Simulation summary

PET-MAD-S 1.6 (machine-learned potential) gives Ag5Ti2F13 (space group C2/m) (+0.5% biaxial strain in the (001) plane) a volume of 14 Å³ per atom.
MACE-MPA-0 (machine-learned potential) gives Lu2GaAlS5O (space group Cm) a volume of 20 Å³ per atom.
PBEsol gives HgTiPt2 (space group Fm-3m) a volume of 16 Å³ per atom.
PET-OMat-S (machine-learned potential) predicts that alpha-Y (+0.75% uniaxial strain parallel to [11-20]) has a volume of 33 Å³ per atom. Measurements on unstrained Y (P63/mmc) find a volume of 33.01 Å³/atom (diffraction).
LDA predicts that GeSi5 (space group C2/m) (-1.5% uniaxial strain parallel to [010]) has a volume of 20 Å³ per atom.
PBE predicts that PdPt3Ge4 (space group Pm) (ε_biax = +1.5% in the (010) plane) has a volume of 17 Å³ per atom.
MACE-MPA-0 (machine-learned potential) predicts that alpha-quartz SiO2 (space group P3221) has a volume of 13 Å³ per atom. Experimentally, it has a volume of 12.56 Å³/atom (diffraction).
PBEsol gives YHf2Zr (space group P-6m2) (under 1.5 GPa) a volume of 23 Å³ per atom.
PET-OMat-S (machine-learned potential) gives Al2NP (space group P-4m2) (Pm order with 67% unlike pairs) a volume of 15 Å³ per atom.
r²SCAN+rVV10 gives Cd4SeS3 (space group P-43m) a volume of 26 Å³ per atom.
SevenNet-l3i5 (machine-learned potential) gives Au3Bi2PS6 (space group P-3m1) a volume of 21 Å³ per atom.
MACE-MPA-0 (machine-learned potential) gives FeCoSn2 (space group P6/mmm) (+2.4% biaxial strain in the (0001) plane) a volume of 18 Å³ per atom.
PET-OMat-S (machine-learned potential) gives CaIn2 (space group P63/mmc) a volume of 28 Å³ per atom.
PBE predicts that D022 VAl3 (space group I4/mmm) has a volume of 15 Å³ per atom.
GFN1-xTB (tight binding) gives Si (space group Ia-3) a volume of 20 Å³ per atom. When it is measured, the volume is 18.26 Å³/atom (diffraction).
r2SCAN gives InN a volume of 16 Å³ per atom. In the lab, it shows a volume of 15.39 Å³/atom (diffraction).